Task: estimate the hybrid DFT (HSE06) result for monoclinic ordered Ag₂Si₀.₅Ge₀.₅S₃ (Cm, #8).
Answer: calculated band-gap energy 1.95 eV

Task: estimate the OFR2 result for Y2NiIn (P21/m).
Answer: calculated band-gap energy 0.00 eV

Q: What does r²SCAN+D3(BJ) give for C10H5ClSe3 (P-1)?
A: The calculated band-gap energy is 0.79 eV.

Task: estimate the revPBE0 result for cubic YGaCl₆ (Fm3̄m, #225).
Answer: calculated band-gap energy 4.40 eV

Q: What does DSH give for triclinic C₁₈H₁₂ClN₃O₃ (P1̄, #2)?
A: The calculated band-gap energy is 4.13 eV.

Task: estimate the rVV10 result for triclinic C₄H₆N₄O₃S₂ (P1̄, #2) (at 3 GPa).
Answer: calculated band-gap energy 2.96 eV

Q: What does DFT (LDA) give for TiSnPtSe6 (Cm)?
A: The calculated band-gap energy is 0.44 eV.

Task: estimate the HSE06+D3(BJ) result for monoclinic C₆F₄Br₂ (P2₁/c, #14).
Answer: calculated band-gap energy 4.40 eV

Q: What does hybrid DFT (HSE06) give for orthorhombic TaNi₃ (Pmmn, #59) ([100] axis strained uniaxially by +2%)?
A: The calculated band-gap energy is 0.00 eV.

Q: What does PBEsol+DMFT give for orthorhombic Cr₂Fe (Cmcm, #63)?
A: The calculated band-gap energy is 0.00 eV.

Task: estimate the PBEsol+DMFT result for cubic ZrMnRhGe (F4̄3m, #216).
Answer: calculated band-gap energy 0.00 eV

Task: estimate the hybrid DFT (HSE06) result for Cu2ZnSiSe4 (Pmn21) (+2% biaxial strain in the (010) plane).
Answer: calculated band-gap energy 1.59 eV
Experiment gives unstrained Cu2ZnSiSe4 (wurtz-stannite, Pmn21) a band gap of 2.2 eV (indirect, E parallel to c, extrapolated to 0 K).

Task: estimate the DFT-PBEsol result for monoclinic ordered K₁.₅Rb₁.₅H₂Cl (C2, #5).
Answer: calculated band-gap energy 3.46 eV

Q: What does rVV10 give for triclinic C₆H₈B₂O₄ (P1̄, #2)?
A: The calculated band-gap energy is 3.16 eV.

Task: estimate the LDA+SOC result for hexagonal Ni₃Sb (P6₃/mmc, #194) (at 5 GPa).
Answer: calculated band-gap energy 0.00 eV

Q: What does HSE06@PBE give for SnGe4SiN8 (Pm) (+5.4% shear strain between [100] and [010])?
A: The calculated band-gap energy is 3.31 eV.

Q: What does hybrid DFT (HSE06) give for Ce2O2Te (I4/mmm) (remark: doubtful)?
A: The calculated band-gap energy is 1.85 eV.
As measured, it has a band gap of 2.1 eV (powder, diffuse reflectance).

Task: estimate the PBEsol+D3(BJ) result for monoclinic PbCd₃S₄ (Pm, #6).
Answer: calculated band-gap energy 0.83 eV

Q: What does DFT-PBEsol give for triclinic ordered LaTa₀.₅Nb₀.₅O₄ (P1̄, #2)?
A: The calculated band-gap energy is 3.48 eV.

Task: estimate the HSE06+D3 result for rhombohedral ordered Sc₂Se₁.₅Te₁.₅ (R3̄m, #166).
Answer: calculated band-gap energy 1.08 eV

Q: What does hybrid DFT (HSE06) give for orthorhombic Ca₂RuCoSn₄ (Amm2, #38) ((001) in-plane biaxial strain of +1.5%, no out-of-plane cell relaxation)?
A: The calculated band-gap energy is 0.00 eV.

Q: What does DFT (LDA) give for monoclinic ZrTeS₂ (Pm, #6) (biaxially strained by +3% in the (001) plane)?
A: The calculated band-gap energy is 0.20 eV.

Task: estimate the PBEsol+SOC result for orthorhombic BaCa₂Sn₄ (Immm, #71).
Answer: calculated band-gap energy 0.00 eV

Q: What does AM05 give for CoPtPd6Si8 (Pm) (on the lattice of CoPtNi6Si8)?
A: The calculated band-gap energy is 0.00 eV.

Task: estimate the HSE12s result for hexagonal Ta₄SnC₂As (P6̄m2, #187).
Answer: calculated band-gap energy 0.00 eV

Q: What does PBEsol+DMFT give for tetragonal WFePt₆ (P4/mmm, #123)?
A: The calculated band-gap energy is 0.00 eV.

Q: What does hybrid DFT (HSE06) give for cubic ScAuPd₄ (F4̄3m, #216) (cell parameters taken from ErAuPd₄)?
A: The calculated band-gap energy is 0.00 eV.

Q: What does hybrid DFT (HSE06) give for Eu2MgH6 (P-3m1)?
A: The calculated band-gap energy is 1.56 eV.

Q: What does HISS give for tetragonal VZnHgGa (I4/mmm, #139)?
A: The calculated band-gap energy is 0.00 eV.

Q: What does DD-r²SCANH give for NaBaTiBiO6 (F-43m) (on the lattice of NaSrTiBiO6)?
A: The calculated band-gap energy is 2.99 eV.

Q: What does PBEsol+DMFT give for cubic ZrFe₂Sn (Fm3̄m, #225)?
A: The calculated band-gap energy is 0.00 eV.

Q: What does DFT (r2SCAN) give for monoclinic In₂B₂PAs₃ (Cm, #8) (remark: doubtful: the gap is so narrow that the bands may be crossed or inverted)?
A: The calculated band-gap energy is 0.05 eV.